[r2SCAN+rVV10] Zn₂GeTe₄ (#121): modulus of rigidity = 20 GPa, Young modulus = 50 GPa
[DFT (r2SCAN)] SrNiAl4 (Pmma): spin polarization of the current (negative for minority spin) = 0.00 %, lowest plasma frequency ωp along any direction = 2.96 eV, plasma frequency maximized over polarization directions = 3.54 eV, resistivity × mean free path (ρλ) = 27.4 10⁻¹⁶ Ω m², ρλ along the best axis = 24.7 10⁻¹⁶ Ω m², ρλ along the worst axis = 31.0 10⁻¹⁶ Ω m²
[DFT (r2SCAN)] Nb₂CuAl₃(101̄1) surface (#166): H adsorption energy (r2SCAN) = -0.705 eV
[r2SCAN, against HSE06's band edges] MoN2 (P-6m2), I on N's site: depth of the donor charge transition level from the CBM = 0.38 eV, trap depth of the deepest defect level, relative to the nearest band edge = 0.48 eV
[HSE06+D3] InTe (P63/mmc): net magnetization = 0.00 Bohr magnetons per atom
[DFT (r2SCAN)] CaTiAs₂ (#166): net magnetization = 0.00 Bohr magnetons per atom
[DFT (r2SCAN)] Cs6K3AlSb4 (P63/mmc), (10-12) surface: molecular CH₄ adsorption energy (DFT, r2SCAN) = -0.08 eV
[r2SCAN+rVV10] Tl₂Hf(BO₃)₂ (#166): theoretical density = 7.69 g cm⁻³, E_compound − E_competing phases = -8 meV/atom, energy of cohesion = 6.22 eV per atom
[r2SCAN+rVV10] trigonal iridium ditelluride: volume per atom = 24.4 Å³ per atom [lab value: IrTe2 (C2): volume = 23.77 Å³/atom (100 K, diffraction)]
[RPBE] ScCoC₂(111) surface (#129): ΔE_N (RPBE) = -0.54 eV
[r2SCAN+rVV10] Ruddlesden-Popper Sr₃Fe₂O₆: incompressibility = 124 GPa
[r2SCAN+rVV10] niobium monoselenide (NbSe) (#187): volume per atom = 17.7 Å³ per atom
[hybrid DFT (HSE06)] CsTa(PO4)2 (C2/m): computed direct gap Eg^dir = 5.17 eV, theoretical density = 4.00 g cm⁻³, E_compound − E_competing phases = -28 meV/atom
[DFT (r2SCAN)] V₅Si₄(031) surface (#62): γ_surf = 1.97 J/m2
[the study of adsorption in HSE06+D4 (starting from r2SCAN's structures)] thorium titanate (ThTi₂O₆) (#15), (111) surface plane: OH adsorption energy (HSE06+D4) = 1.764 eV
[RPBE] LaCu₃O₄(110) surface (#223) (remark: on (110), next to Cu and La): dissociative chemisorption energy of O₂ with fragments on neighbouring sites at the RPBE level = 0.17 eV
[r2SCAN+rVV10] GeNbSe₆ (#2): volume per atom = 23.4 Å³ per atom
[r2SCAN+rVV10] Cu2TiSe3 (C2/m): net magnetization = 0.00 Bohr magnetons per atom
[DFT (r2SCAN)] Cu2ZnSiS4 (Pc), neutral Cu vacancy, Cu-rich: ΔEf = 0.67 eV
[r2SCAN+rVV10] N-melilite (Y₂Si₃O₃N₄): formation enthalpy = -2.40 eV per atom
[DFT (r2SCAN)] CaHfIr2 (Fm-3m), (110) surface: E_vac − EF = 3.58 eV
[DFT (r2SCAN)] LiZr4Te8 (C2/m): theoretical density = 5.84 g cm⁻³, E_compound − E_competing phases = -2 meV/atom, energy of cohesion = 4.37 eV per atom, density of states at the Fermi level = 0.36 per eV per atom
[r2SCAN+rVV10] aluminium monosulfide (AlS) (#166) (remark: no self-trapped carrier was found): stabilization energy due to electron self-trapping = 0.00 eV
[hybrid DFT (HSE06)] Ba₂₄Sn₇RuO₄₀ (#5): computed electronic band gap = 2.35 eV